Simulation summary

With DFT-PBEsol, we obtain for ordered Sn0.75Si0.25C in No. 215 an atomic volume of 14.3 Å³ per atom.

Calculations on vacancy-ordered double perovskite Rb2SnCl6 in Fm-3m with DFT-PBEsol yield an atomic volume of 28.5 Å³ per atom. Measurements on it find a volume of 28.94 Å³/atom (diffraction).

With DFT-r2SCAN, we obtain for ThCr2Si2-type LaPd2As2 an atomic volume of 19.6 Å³ per atom.

With GFN1-xTB (tight binding), we obtain for wurtzite gallium nitride (under an applied pressure of 12 GPa) an atomic volume of 11.7 Å³ per atom. Experimentally, GaN (P63mc) at ambient pressure has a volume of 11.52 Å³/atom (diffraction).